Calculated properties

We ran HSE06 on IrTeI (P21/m) and found that its calculated smallest valence-to-conduction band separation at the same k-point is 1.53 eV.
When cesium gold fluoride (Cs2AuF5) (C2/m) is calculated with r²SCAN, the mass per unit volume is 5.23 g cm⁻³, the energy relative to competing phases is 18 meV atom⁻¹ and the cohesive energy (E_coh) is 3.32 eV/atom.
We ran r²SCAN on antifluorite dicalcium stannide and found that its average sound velocity vm is 3.03 km s⁻¹, its maximum speed of sound in any direction is 4.76 km s⁻¹, its min. single-crystal sound speed (all directions) is 2.60 km s⁻¹, its acoustic impedance Z (polycrystal) is 14.0 MRayl and its Cahill–Watson–Pohl κL,min at room temperature is 0.49 W/(m K).
We ran r2SCAN+U on cesium cobalt aluminum oxide (Cs4Co2Al2O9) (P-3) and found that its E_f is -1.9 eV/atom.
We ran r²SCAN on α-rhodium(III) oxide and found that its net magnetic moment μ is 0.0 μB/atom.
When barium silver arsenide (BaAgAs) (P6_3/mmc) is calculated with r²SCAN, the ion-clamped dielectric constant (r²SCAN) is 12.98.
When potassium chromium molybdenum selenide (K2Cr3Mo3Se6) (P-6) is calculated with r²SCAN, the net magnetic moment μ is 0.0 μB/atom.
When scandium iridium gallium boride (Sc2Ir5GaB2) (P4/mbm) is calculated with PBE, the net magnetic moment μ is 0.0 μB/atom.
When NaV2O4 (P2/c) is calculated with r2SCAN+rVV10, the calculated band gap is 0.0 eV.
When ReNF5 (P-1) (scheme: MBD-FI, parts: molecules) is calculated with PBE+MBD-FI, the V_atom (PBE+MBD-FI) is 15.67 Å3/atom and the PBE+MBD-FI lattice energy is 78.0 kJ mol⁻¹.
We ran a Pourbaix diagram (r2SCAN+rVV10, with tabulated energies of ions and oxides) on copper molybdenum selenide (Cu2MoSe4) (I-42m) and found that its maximum fraction of atoms other than O and H dissolved or released as gas at pH 1 between −0.7 and 0.7 V is 100 %, its volume ratio of oxygen-containing solid products to the parent phase at its least stable potential between −0.7 and 0.7 V at pH 1 is 0.0 and its highest energy above the Pourbaix hull at pH 1 for potentials from −0.7 to 0.7 V is 0.54 eV/atom.
When KCdMn2O8 (R-3) is calculated with HSE06, the calculated band gap is 0.0 eV.
We ran r²SCAN on sodium lead iron oxide (NaPbFe2O6) (Fm-3m) and found that its net magnetic moment μ is 0.7 μB/atom.
When cobalt platinum tin selenide (CoPt3Sn2Se12) (P2) is calculated with r2SCAN+rVV10, the E_f is -0.4 eV/atom.
We ran r2SCAN0 on CsLiSO4 (Pna21) and found that its E_f is -2.1 eV/atom.
When barium lanthanum copper oxide (Ba2La3Cu4O10) (I4mm) is calculated with r²SCAN, the E_f is -2.4 eV/atom.